DFT results

We ran r2SCAN on K2PtAs2S6 (space group P-3) and found that its electronic contribution to the dielectric constant is 6.72, its frequency of the lowest-lying optical mode is 74 cm-1, its highest zone-centre vibrational frequency including the LO shift is 396 cm-1 and its ν(K) for oscillation in unison with its own images is 109 cm-1.
We ran r2SCAN on PbHgP2Se6 (space group Pc) and found that its crystallographic density Dx is 5.91 g cm⁻³, its E_hull (compound itself excluded from the hull) is 37 meV/atom and its E_coh per atom is 2.79 eV atom⁻¹.
When In2MoS2 (space group P3m1) is calculated with r2SCAN+rVV10, the range of the plasma energy ħω_p over all directions (highest minus lowest) is 6.16 eV.
We ran r2SCAN on RbNbCl6 (space group R-3) and found that its ε_elec from r2SCAN is 3.58.
When YMgHg2 (space group Fm-3m) is calculated with PBEsol, the ρph(300 K) along the highest-conductivity axis, with SOC is 12.63 uOhm cm, the electrical resistivity anisotropy ratio (max/min) including spin-orbit coupling is 1, the phonon-limited resistivity at 77 K from the Ziman formula, including spin-orbit coupling is 2.67 uOhm cm, the temperature coefficient of the phonon-limited resistivity at room temperature with spin-orbit coupling is 0.34 % per K, the Drude relaxation time at room temperature with spin-orbit coupling is 12.4 fs and the PBEsol plasma energy including spin-orbit coupling is 5.58 eV.
We ran r2SCAN on ThRhPdH (space group P-6m2) and found that its E_form is -0.61 eV atom⁻¹.
We ran DD-RSH-CAM with spin-orbit coupling on Ag2Mo2O7 (space group P-1) and found that its theoretical energy gap is 4.03 eV. When Ag2Mo2O7 (P-1) is measured, the band gap is 2.63 eV (diffuse reflectance).
We ran r2SCAN+rVV10 on Hg2PCl2 (space group C2/m) and found that its E_form is -0.63 eV atom⁻¹.
When Li2IrAl (space group Fm-3m) is calculated with PBE, the V/N is 12.7 Å3/atom.
When NaLi2Cu2S3 (space group P-3m1) is calculated with r2SCAN+rVV10, the net magnetization is 0.00 Bohr magnetons per atom.
We ran r2SCAN+rVV10 on Sr3As2O2Te4 (space group C2) and found that its net magnetization is 0.00 Bohr magnetons per atom.
We ran r2SCAN on post-perovskite NaZnF3 (space group Cmcm) and found that its Fröhlich polaron coupling constant αe of conduction-band electrons is 3.92, its large electron polaron binding energy is 203.7 meV, its mean longitudinal optical phonon energy ħω_LO is 49 meV, its high-frequency dielectric constant ε∞ used in the polaron model is 2.19 and its zero-frequency permittivity ε(0) used in polaron modelling is 7.6.
When Li2Th(CN2)3 (space group R-3c) is calculated with HSE06, the theoretical energy gap is 4.99 eV.
When MoBeB (space group P6_3/mmc) is calculated with PBEsol, the crystallographic density Dx is 7.00 g cm⁻³ and the density of states at the Fermi energy is 0.30 per eV per atom.
When Li2PbGeS4 (space group I-42m) is calculated with HSE06, the theoretical energy gap is 3.06 eV. When Li2PbGeS4 (I-42m) is measured, the band gap is 2.41 eV.
When GaAlTeO6 (space group P4_2nm) is calculated with HSE06, the E_form is -1.87 eV atom⁻¹.
We ran r2SCAN on K2Lu3Zn6Ge4 (space group P-3m1) and found that its E_form is -0.43 eV atom⁻¹.
When Tm2Cd5Zn2 (space group C2/m) is calculated with r2SCAN, the crystallographic density Dx is 9.23 g cm⁻³, the E_hull (compound itself excluded from the hull) is 26 meV/atom and the density of states at the Fermi energy is 0.30 per eV per atom.
We ran time-dependent LDA on Si2B3P3 (space group R3m) and found that its main EELS peak energy (TDDFT) is 20.6 eV.
We ran r2SCAN on SmCo2Be2 (space group C2/m) (remark: 4f moments left out) and found that its net magnetization is 0.00 Bohr magnetons per atom.
We ran r2SCAN on (NF4)(HF2) (space group I-4m2) and found that its V/N is 12.9 Å3/atom.
We ran BEEF-vdW on Na3NbSbO2(PO4)3 (space group Cc) and found that its crystallographic density Dx is 3.45 g cm⁻³.
We ran r2SCAN+rVV10 on orthorhombic CsReO4 and found that its net magnetization is 0.00 Bohr magnetons per atom.
When Rb4HCl2 (space group R-3m) is calculated with r2SCAN+rVV10, the theoretical energy gap is 0.00 eV.
When ZnNb2S4 (space group F-43m) is calculated with r2SCAN, the crystallographic density Dx is 4.72 g cm⁻³, the E_hull (compound itself excluded from the hull) is 130 meV/atom, the E_coh per atom is 4.85 eV atom⁻¹ and the density of states at the Fermi energy is 0.30 per eV per atom.
When K2TeI4 (space group P4/mmm) is calculated with r2SCAN, the theoretical Kane energy at the minimum direct band gap is 0.00 eV.
We ran r2SCAN on NaSrNiGa (space group Cmcm) and found that its V/N is 29.4 Å3/atom.
We ran Boltzmann equation in r2SCAN on RbUO3Cl (space group P2_1/m) and found that its average κL at room temperature (BTE, r2SCAN) is 1.05 W/(m K).
We ran r2SCAN+rVV10 on RaGa2Te4 (space group I422) and found that its V/N is 36.3 Å3/atom.
We ran PBEsol on ScTi2B4C (space group R-3m) and found that its V/N is 9.3 Å3/atom.
We ran r2SCAN on YCu2 (space group Imma) and found that its V/N is 17.6 Å3/atom. Measurements on it find a volume of 18.07 Å³/atom (diffraction).
When LiIrSn2 (space group Fm-3m) is calculated with PBEsol, the V/N is 17.3 Å3/atom.